Simulation summary

DFT-PBEsol run on Si2N2O (space group Cmc2_1, #36), (110) face, film 14.1 angstroms in thickness finished: average nearest-neighbor distance ⟨d_NN⟩ = 1.659 Å, film thickness measured between the outermost atomic centers = 12.51 Å, minimum nearest-neighbour distance = 1.606 Å
bond-order (force field) run on sphalerite-type CdTe finished: V/N = 34 Å³ per atom [measured: volume 34.01 Å³/atom (diffraction)]
rVV10 run on WMo3Te8 (space group P-6m2), Sb substituting for Te (site 2 of 4), 1 in 24 finished: substitution energy = 1.0 eV
DFT (LDA) run on hexagonal Na3Bi (space group P63/mmc), neutral Bi interstitial, 24-atom cell, Bi-rich (remark: doubtful: it includes the strain energy of another functional's geometry) finished: energy of formation = 0.0 eV
PET-OMat-S+D3(BJ) (machine-learned potential) run on GeS2 (space group P4_2/nmc, #137) finished: V/N = 22 Å³ per atom [measured: GeS2 (I-42d): volume 22.88 Å³/atom (diffraction)]
hybrid DFT (HSE06) run on ordered Ga0.5Al0.5P0.5Sb0.5 (space group P3m1, #156), (11-20) face, film 8.3 angstroms in thickness finished: conduction band minimum below the vacuum level = 3.6 eV
DFT-PBEsol run on HfZrTiN3 (space group Imm2), (010) surface, 6.7 Å film finished: WF = 2.5 eV
r2SCAN+D3(BJ)-ATM run on YSc4InN6 (space group C2, #5), C replacing N (site 2 of 3), substituted fraction x = 1/18 finished: calculated largest gap near E_F = 0.836 eV, calculated E_gap (HOMO-LUMO) = 0.000 eV
PBE0 run on Ga5InN6 (space group P3m1), neutral N vacancy (site 5 of 6), 48-atom cell finished: calculated largest gap near E_F = 1.783 eV, calculated E_gap (HOMO-LUMO) = 0.221 eV, maximum local spin moment = 0.108 μB
DFT (LDA) run on ZnAl2 (space group P-3m1, #164), Si replacing Al (next to 12 Al), substituted fraction x = 1/16 (remark: doubtful: it includes the strain energy of another functional's geometry) finished: substitution energy = 0.3 eV
DFT-PBE run on NiIrGe (space group P4/nmm, #129), (001) face, film 6.1 angstroms in thickness (remark: doubtful: it includes the strain energy of another functional's geometry) finished: surface energy per unit area = 1.4 J/m2
DFT-PBE run on MgZn2S3 (space group Cm, #8) finished: a-axis lattice constant = 6.767 Å, unit-cell edge length b = 3.907 Å, length of lattice vector c = 19.31 Å
DFT-PBEsol run on tetrataenite (NiFe), (110) face, film 3.5 angstroms in thickness finished: magnetic moment per atom = 1.8 μB per atom
rev-vdW-DF2 run on NbWMo2S8 (space group Pmm2, #25), neutral vacancy on the Mo sublattice (site 1 of 2), 24-atom host supercell (remark: doubtful: the cell, or its vacuum, may be too small for this result) finished: density of states within about 0.4 eV of the Fermi energy = 0.183 states/eV per atom
MACE-MPA-0 (machine-learned potential) run on Pd3Pt3Ga2 (space group Fmmm, #69) finished: enthalpy of formation = -0.5 eV per atom
HSE06@PBE run on InGa2N3 (space group Cmc2_1, #36), (100) face, film 15.0 angstroms in thickness finished: conduction band minimum below the vacuum level = 4.7 eV
DFT (LDA) run on MgTa2O6 (space group P42/mnm), (100) surface, 4.7 Å film finished: conduction band minimum below the vacuum level = 5.1 eV
DFT-PBE run on ordered Sc0.5In0.5N (space group R-3m, #166), O replacing N, substituted fraction x = 1/14 (remark: doubtful: it includes the strain energy of another functional's geometry) finished: substitution energy = -1.7 eV
PET-OMAD-S (machine-learned potential) run on body-centered cubic Nb finished: VRH shear modulus G = 22.19 GPa, Hill-averaged Young's modulus = 63.39 GPa, elastic modulus C11 = 196.3 GPa, elastic modulus C12 = 123.0 GPa, elastic modulus C44 = 15.66 GPa [measured: shear modulus 37.5 GPa (bcc, polycrystal, 298 K, commercial purity), Young's modulus 105 GPa (bcc), C11 246.5 GPa (bcc, single crystal, 300 K), C12 132 GPa (single crystal, 298 K), C44 28.7 GPa (bcc, single crystal, adiabatic)]
DFT (LDA) run on Ga3B3As5N (space group P31m, #157) (remark: doubtful: it includes the strain energy of another functional's geometry) finished: enthalpy of formation = -0.1 eV per atom
MS2 run on PbSb2O6 (space group P-31m) finished: calculated band-gap energy = 2.1 eV [measured: optical gap 3.54 eV (taking the edge as indirect, at an unstated temperature, by diffuse reflectance, on a powder)]
DFT-PBE run on Cs4RbCa2As3 (space group I4/mmm, #139) finished: enthalpy of formation = -0.5 eV per atom
DFT (r2SCAN) run on NaBiS2 (space group R-3m, #166), As replacing S, substituted fraction x = 1/14 finished: total magnetic moment per cell = 1 μB, maximum local spin moment = 0.237 μB
DFT (LDA) run on ordered Cd0.5Zn0.5S (space group R3m, #160), (11-20) face, film 8.0 angstroms in thickness finished: E_vac − E_VBM = 6.3 eV
DFT-PBEsol run on Si2CGe (space group R3m, #160), (11-20) face, film 8.4 angstroms in thickness finished: density of states within about 0.2 eV of the Fermi energy = 0.284 states/eV per atom
DFT (r2SCAN) run on fluorite-type CoSi2 (space group Fm-3m, #225) finished: enthalpy of formation = -0.4 eV per atom [measured: formation enthalpy -102.9 kJ/mol]
DFT (r2SCAN) run on Pt3Hg (space group Pm-3m), (111) surface, 4.6 Å film finished: surface energy per unit area = 1.2 J/m2
DFT (LDA) run on K2Na2OICl (space group I4mm, #107) (remark: doubtful: it includes the strain energy of another functional's geometry) finished: K2Na2OI2–K2Na2OCl2 mixing energy (I4/mmm endmembers as reference) = 13.09 meV/atom
PET-OMat-S (machine-learned potential) run on benitoite (BaTiSi3O9), neutral Ti antisite on the Si site, pure-element reservoirs, 28-atom supercell finished: energy of formation = -0.1 eV
DFT (r2SCAN) run on marcasite-type OsP2 (space group Pnnm), neutral Os-on-P antisite, 24-atom cell finished: mean radial shift ⟨Δr⟩ of the defect's first neighbours (negative if inward) = 0.073 Å, largest displacement of a host atom = 0.139 Å
r2SCAN+SOC run on PtSn4-type IrSn4, (001) face, film 9.5 angstroms in thickness (remark: doubtful) finished: density of states within about 0.2 eV of the Fermi energy = 0.591 states/eV per atom
SevenNet-l3i5 (machine-learned potential) run on MnFeCo2P2 (space group Pmn2_1, #31) finished: V/N = 11 Å³ per atom